Calculated properties

compound	space group	system	experimental value	functional	remark	result
ScPO4(100) surface	I-4	8.6 Å thick layer	bulk ScPO4 (I41/amd): optical gap 7.5 eV (powder, exciton peak in VUV luminescence excitation spectrum)	PBE0	-	calculated bandgap 4.96 eV
WNbTe4	-	neutral Nb vacancy in a sheet, 36-atom cell	-	DFT (r2SCAN)	-	near-Fermi-level density of states (DOS, window half-width ≈ 0.4 eV) 0.382 states/eV per atom
cubic Mg2Sn	-	-	volume 25.80 Å³/atom (diffraction)	PET-OMat-S (machine-learned potential)	-	mean atomic volume 26.3 A^3/atom
titanium gallium chloride TiGaCl6	-	neutral antisite chlorine on the gallium sublattice in a sheet, 32 atoms per supercell	-	DFT-PBE	-	electron work function 5.77 eV
CoB	-	(010) film, about 11 Å thick, with P for the outermost B	-	RPBE	-	near-Fermi-level density of states (DOS, window half-width ≈ 0.2 eV) 0.748 states/eV per atom
indium phosphide InP	-	(110)-oriented surface, 8.4 Å thick layer	surface energy 0.86 J/m² (single crystal, (110) face, indentation bend fracture)	revPBE	doubtful: it includes the strain energy of another functional's geometry	surface energy σ 0.49 J m-2
GaBSb2(11-20) surface	P3m1	6.0 Å thick layer	-	DFT-PBEsol	-	electron work function 4.21 eV
magnesium zinc oxide Mg3ZnO4	R-3m	(11-20)-oriented surface, 6.0 Å thick layer	-	DFT-PBEsol	-	electron affinity (EA) 3.33 eV
rocksalt HfN(001) surface	-	15.9 Å thick layer	-	optB88-vdW	doubtful: it includes the strain energy of another functional's geometry	surface energy σ 1.87 J m-2
Mg3ZnCd2S3Se3	P31m	-	-	DFT-PBEsol	-	longitudinal acoustic velocity (polycrystalline average) 4.490 km/s; isotropic aggregate V_S 2.107 km/s; elastic Debye temperature θ_D 243.6 K
HfCu intermetallic	Pm-3m	(110)-oriented surface, 6.8 Å thick layer	-	DFT-PBE	-	near-Fermi-level density of states (DOS, window half-width ≈ 0.2 eV) 1.355 states/eV per atom
WHfS2Se2	P3m1	neutral selenium vacancy (next to 3 Hf), 24-atom supercell, elemental reference states	-	DFT (LDA)	doubtful: it includes the strain energy of another functional's geometry	E_f 2.15 eV
SiC(010) surface	Cm	8.4 Å thick layer	SiC (phase not stated): mean surface energy 2.8 J/m² (ceramic)	DFT-PBE	-	surface energy σ 1.19 J m-2
TaWMo	I4mm	Ti substituting for Ta, 1 in 9	-	DFT (LDA)	doubtful: it includes the strain energy of another functional's geometry	energy of substitution -0.11 eV
Pb2SeS	-	atomically thin sheet	-	revTPSS	-	m_e* 0.15 m_0
Na2CdCl4	Pbam	-	-	DFT-PBEsol	-	ΔE_f -1.53 eV atom⁻¹
InB3P2Sb2	R3m	-	-	PBE+D3(BJ)	doubtful: the gap is so narrow that the bands may be crossed or inverted	calculated bandgap 0.11 eV
rutile-type RuO2	-	-	a = 4.51, c = 3.11 Å (tetragonal)	DFT (r2SCAN)	-	a 4.483 Å; unit cell dimension c 3.113 Å
ZnGeBr6	R3	atomically thin sheet, 5 layers thick	-	PBE+D3(BJ)	doubtful	electron affinity (EA) 5.62 eV
scandium aluminum nitride ScAlN2	P3m1	neutral antisite scandium on the aluminum sublattice, 36-atom supercell, elemental reference states	-	PET-OMAD-S (machine-learned potential)	-	E_f -1.04 eV
V3CrO4Cl4	-	atomically thin sheet	-	DFT-PBE	-	net spin moment 0.75 Bohr magnetons per atom
C49 TiSi2	Cmcm	-	TiSi2 (Fddd): formation enthalpy -170.9 kJ/mol, or -0.5904 eV/atom (powder, high-temperature calorimetry)	optB88-vdW	doubtful: it includes the strain energy of another functional's geometry	ΔE_f -0.42 eV atom⁻¹
niobium vanadium nitride Nb2VN3	P-6m2	-	-	vdW-DF-C09	-	near-Fermi-level density of states (DOS, window half-width ≈ 0.4 eV) 0.173 states/eV per atom
TaNbAl6 intermetallic	C2/m	(010)-oriented surface, 7.7 Å thick layer	-	DFT-PBEsol	-	electron work function 4.40 eV
TaGe2	P6222	(0001) surface, 13.5 Å film	-	DFT (r2SCAN)	-	electron work function 4.44 eV
hafnium zirconium titanium oxide HfZr2TiO8	I-42m	neutral interstitial hafnium, 24-atom supercell, elemental reference states	-	MACE-MPA-0+D3(BJ) (machine-learned potential)	-	E_f 1.81 eV
NiAs-type NiTe	P63/mmc	(11-20) surface, 6.0 Å film	-	DFT (r2SCAN)	-	electron work function 4.76 eV
Hf2GeSiO8	I-4	vanadium-on-hafnium substitution (site 2 of 2), sublattice concentration 1/4	-	DFT (r2SCAN)	-	total magnetic moment per cell 1 Bohr magnetons; maximum spin magnetic moment on a single atom 1.059 Bohr magnetons
SnSiO4	Cmmm	-	-	DFT-PBEsol	-	calculated bandgap 2.11 eV
3R-MoS2	-	-	-	non-SCC DFTB+LJ (tight binding)	-	calculated bandgap 1.79 eV
TaSnS2	P63/mmc	I substituting for S, 1 in 16	-	optB88-vdW	doubtful: it includes the strain energy of another functional's geometry	energy of substitution 1.66 eV
WCrGe2Si2(010) surface	Amm2	6.9 Å thick layer	-	DFT (r2SCAN)	doubtful	electron work function 4.31 eV